DFT results

Fe-Zn compound Fe₃Zn in Fm3̄m, No. 225 by SevenNet-l3i5 (machine-learned potential) => volume per atom 11.9 Å3/atom
LaSn2BiO6 in R-3 by DFT (PBEsol) => volume per atom 16.4 Å3/atom
La5Se4S in I4/mmm by DFT (r2SCAN) => volume per atom 27.9 Å3/atom
Si₅Ge₆C in P3m1, No. 156, -1.5% strain applied along the [0001] axis by GFN1-xTB (tight binding) => volume per atom 21.4 Å3/atom
Ti-Co-Al compound Ti₃Co₃Al₂ in R32, No. 155 by N12 => volume per atom 13.1 Å3/atom
La₄Y₃AlO₁₂ (lanthanum yttrium aluminum oxide) in P1̄, No. 2 by DFT (r2SCAN) => volume per atom 14.3 Å3/atom
Sr-Mg-Al compound SrMgAl₄ in F4̄3m, No. 216 by MACE-MPA-0 (machine-learned potential) => volume per atom 21.3 Å3/atom
MoCrPt6 in P4/mmm, +3% biaxial strain in the (100) plane by MACE-MPA-0 (machine-learned potential) => volume per atom 15.8 Å3/atom
PtPdV₆Si₄ (platinum palladium vanadium silicide) in Pm, No. 6 by PET-OMat-S (machine-learned potential) => volume per atom 13.6 Å3/atom
Sc2Ag2Cu2InGa in P-4m2 by DFT (r2SCAN) => volume per atom 16.9 Å3/atom
Ag₂HgGeS₄ in I4̄2m, No. 121 by SCAN => volume per atom 22.9 Å3/atom
PbTaNbV₂O₁₁ in R3m, No. 160, (0001)-plane biaxial strain: -1% by DFT (PBEsol) => volume per atom 14.9 Å3/atom
Ti-W compound Ti₄W₅ in P3̄m1, No. 164 by MS-B86bl => volume per atom 15.9 Å3/atom
RuO4 in C2/c, at 1.5 GPa by HSE06+D3 => volume per atom 14.7 Å3/atom
magnesium telluride (MgTe) in F4̄3m, No. 216 by SevenNet-0 (machine-learned potential) => volume per atom 34.5 Å3/atom; vs experiment: MgTe (P63mc): volume = 32.42 Å³/atom (diffraction)
ZrIr2SiGe in I4mm, -1.5% uniaxial strain along [001] by DFT (PBEsol) => volume per atom 15.8 Å3/atom
In₄Al₃PAs₆ in R3m, No. 160 by SevenNet-0 (machine-learned potential) => volume per atom 26.4 Å3/atom
Sn₂Pb₅Si (tin lead silicide) in Pmm2, No. 25 by vdW-DF2 => volume per atom 43.6 Å3/atom
Ag3In2Sn3 in R-3m by DFT (PBEsol) => volume per atom 22.2 Å3/atom
C₁₂H₁₂N₂Se₂ in P1̄, No. 2, at 3 GPa by rVV10 => volume per atom 9.2 Å3/atom
BaSr2AlO4F in I4/mcm by DFT (r2SCAN) => volume per atom 14.8 Å3/atom
InGa₄AlSb₆ (indium gallium aluminum antimonide) in Pmm2, No. 25 by PET-MAD-S 1.6 (machine-learned potential) => volume per atom 30.0 Å3/atom
NaMnSi₂O₆ pyroxene, FM by DFT (PBEsol) => volume per atom 10.7 Å3/atom; vs experiment: NaMnSi2O6 (C2/c): volume = 10.60 Å³/atom (diffraction)
Mn₃As (manganese arsenide) in P6₃22, No. 182 by MACE-MPA-0 (machine-learned potential) (remark: not the ground state; doubtful: it relaxed to a cell whose proportions differ from the given one's by over 8%) => volume per atom 14.6 Å3/atom